First-principles data

## PuScPbO6 (space group P-31c, trigonal)
r²SCAN+U results
number of electrons in occupied 6s states per Pb atom: 1.8
lead 6s band centre (filled states only, valence band top at zero): -5.20 eV
number of electrons in occupied 6p states per Pb atom: 0.7
lead 6p band centre (filled states only, valence band top at zero): -3.33 eV
number of electrons in occupied 3d states per Sc atom: 1.1
scandium 3d band centre (filled states only, valence band top at zero): -2.75 eV

## Co2TeO3F2 (space group Pnma, orthorhombic)
r²SCAN+U results
density of states effective mass for electrons: 3.5 m₀
electron effective density of states (Nc) at room temperature: 1.7e+20 per cm³
ΔE to next CB (same spin): 0.00 eV
hole mass: 6.8 m₀
mdh*: 6.0 m₀
hole effective density of states (Nv) at room temperature: 3.7e+20 per cm³

## Rh4MgBa2Sb3 (space group P-4m2, tetragonal)
r²SCAN results
net spin magnetisation including spin-orbit coupling: 0.75 μB per formula unit

## iridium triiodide (IrI3) (space group R-3, rhombohedral)
r²SCAN results
bandgap (r2SCAN, SOC not included): 1.53 eV
measured: IrI3 (C2/m): band gap 1.49 eV (powder, 295 K, diffuse reflectance)